DFT results

r²SCAN gives NiGa2O4 in Imma a net magnetic moment μ of 0.00 μB per atom. GGA-PBEsol predicts that bcc Fe in Im$\bar{3}$m has a net magnetic moment μ of 2.13 μB per atom. In experiments on it, the saturation moment per atom is 2.22 μB (magnetization). GGA-PBE predicts that trigonal CdMnSeTe in P3m1 (on the lattice of CdZnSeTe) has a net magnetic moment μ of 1.25 μB per atom. WC predicts that rhombohedral ZnCrTe2 in R-3m, no. 166 (remark: not the ground state) has a net magnetic moment μ of 0.84 μB per atom. LDA gives cubic Fe$_{3}$O$_{4}$ (+2% uniaxial strain along [001]) a net magnetic moment μ of 0.57 μB per atom. As measured, unstrained Fe3O4 (Fd-3m) has a saturation moment per atom of 0.6 μB (0 K). rev-vdW-DF2 gives hexagonal Mn$_{2}$PbP$_{2}$ in P6$_{3}$/mmc a net magnetic moment μ of 0.86 μB per atom. SCAN predicts that tetragonal SrRuO$_{3}$ in P4/mbm has a net magnetic moment μ of 0.40 μB per atom. Experiment gives SrRuO3 (orthorhombic perovskite, Pnma) a saturation moment per atom of 0.28 μB. GGA-PBE gives orthorhombic Ni$_{7}$Hg$_{5}$B$_{3}$ in Pmma a net magnetic moment μ of 0.00 μB per atom.